We ran r2SCAN on Al2Zr3Si in Pnma, no. 62 and found that its mean atomic volume is 19.2 Å³ per atom. When Zr4Ag7O12 in P31m, no. 157 is calculated with r2SCAN, the mean atomic volume is 16.2 Å³ per atom. We ran HSE06 on MgZnGaS3Cl in Pc and found that its mean atomic volume is 22.2 Å³ per atom. When GaTiSb in P4/nmm, no. 129 is calculated with r2SCAN, the mean atomic volume is 19.2 Å³ per atom. When V5TiMg12O18 in C2/m, no. 12 is calculated with r²SCAN+U, the mean atomic volume is 9.6 Å³ per atom. When Cr6Al4Zn2Te15 in P31m, no. 157 is calculated with r²SCAN+rVV10, the mean atomic volume is 28.0 Å³ per atom. As measured, CuGeO3 (Pmma) has a volume of 11.98 Å³/atom (diffraction). When orthorhombic CuGeO3 in Pmma is calculated with r²SCAN+U+rVV10, the mean atomic volume is 11.6 Å³ per atom. When CdLi2SiTe4 in Pmn2_1, no. 31 is calculated with HSE06+D3, the mean atomic volume is 28.5 Å³ per atom. When GaAgLi2SiS5 in P2_1, no. 4 is calculated with HSE06, the mean atomic volume is 20.4 Å³ per atom. Experiment gives Ta2MgO6 (P42/mnm) a volume of 11.38 Å³/atom (diffraction). We ran r2SCAN on Ta2MgO6 in P-31m, no. 162 and found that its mean atomic volume is 11.6 Å³ per atom. We ran HSE06 on Mg2CdZn7Te2O16 in C2221 and found that its mean atomic volume is 11.5 Å³ per atom. We ran r2SCAN on Zn5NiAs4 in P-42m, no. 111 and found that its mean atomic volume is 19.1 Å³ per atom. When L10-ordered GaMn is calculated with OFR2, the mean atomic volume is 13.0 Å³ per atom. When Os3Sb2S4 in P2_1/c, no. 14 is calculated with r²SCAN+rVV10, the mean atomic volume is 17.9 Å³ per atom. When ZnKN in I4/mmm, no. 139 is calculated with r²SCAN+rVV10, the mean atomic volume is 21.9 Å³ per atom. Experimentally, Pt3Mg (P4/mmm) has a volume of 14.00 Å³/atom (diffraction). When Cu3Au-type Pt3Mg is calculated with r2SCAN, the mean atomic volume is 15.2 Å³ per atom. We ran r2SCAN on In2ZnGeN4 in I-42m, no. 121 and found that its mean atomic volume is 13.4 Å³ per atom. We ran r2SCAN on Pt2AuAl in Pmma and found that its mean atomic volume is 15.3 Å³ per atom. In the lab, K3Bi2(PO4)3 (C2/c) shows a volume of 14.39 Å³/atom (293 K, diffraction). We ran r2SCAN on K3Bi2(PO4)3 in C2/c and found that its mean atomic volume is 14.2 Å³ per atom. In experiments on CdLi2SiO4 (Pnma), the volume is 11.11 Å³/atom (diffraction). When CdLi2SiO4 in Pmn2_1, no. 31 is calculated with r2SCAN, the mean atomic volume is 10.9 Å³ per atom. When Na3CuAgTlAs2 in P1 is calculated with r2SCAN, the mean atomic volume is 22.8 Å³ per atom. When Fe5O7 in Cm, no. 8 is calculated with r²SCAN+U, the mean atomic volume is 9.8 Å³ per atom. When ZnCsI3 in Cmc2_1, no. 36 is calculated with r²SCAN+rVV10, the mean atomic volume is 41.7 Å³ per atom. When LaAg2Cd8In in I41/amd is calculated with r2SCAN, the mean atomic volume is 21.9 Å³ per atom.